First-principles data

r2SCAN meta-GGA gives AlLaSrSiO₆ [F-43m, no. 216] a cell volume per atom of 10.4 Å³/atom. r2SCAN meta-GGA predicts that PtPdRu₂ [P2/m, no. 10] has a cell volume per atom of 14.3 Å³/atom. In experiments on ScAlO3 (Pnma), the volume is 9.30 Å³/atom (293 K, diffraction). HSE06 hybrid DFT predicts that ScAlO3 perovskite [Pnma] has a cell volume per atom of 9.2 Å³/atom. HSE06 hybrid DFT gives Si40C39 [I-4] a cell volume per atom of 10.4 Å³/atom. r2SCAN+rVV10 gives In₅Zr₂Te₂ [I4/mmm, no. 139] a cell volume per atom of 24.9 Å³/atom. r2SCAN meta-GGA predicts that LuTmCl₆ [R-3, no. 148] has a cell volume per atom of 27.1 Å³/atom. HSE06+D3 predicts that K₂CsSb [F-43m, no. 216] has a cell volume per atom of 38.8 Å³/atom. r2SCAN meta-GGA gives VCa₂SbO₆ [Cmc2₁, no. 36] a cell volume per atom of 14.8 Å³/atom. r2SCAN meta-GGA gives InLa₃B [Pm-3m, no. 221] a cell volume per atom of 30.6 Å³/atom. r2SCAN+rVV10 predicts that Sn₂TeSe [P2₁/c, no. 14] has a cell volume per atom of 29.9 Å³/atom. r2SCAN meta-GGA gives MoFeLaSrO₆ [P2₁/c, no. 14] a cell volume per atom of 12.4 Å³/atom. r2SCAN meta-GGA predicts that Sr15Ti16SnO48 [I4mm] has a cell volume per atom of 12.0 Å³/atom. r2SCAN meta-GGA predicts that ZnNi₂Mg₂ [I4/mmm, no. 139] has a cell volume per atom of 14.4 Å³/atom. GGA-PBEsol gives V₉Ti₂Se₁₆ [P-1, no. 2] a cell volume per atom of 17.9 Å³/atom. r2SCAN meta-GGA predicts that Al₁₉Cu₆S₃₂ [Cm, no. 8] has a cell volume per atom of 20.1 Å³/atom. r2SCAN+rVV10 predicts that CaGeAs [Cmcm, no. 63] has a cell volume per atom of 25.0 Å³/atom.